Simulation summary

PBE run on CuAu-I-type MnPt finished: spin magnetic moment of Mn = 3.69 Bohr magnetons; vs experimental value: ordered moment 4.3 μB (powder, for Mn, 295 K, neutron diffraction)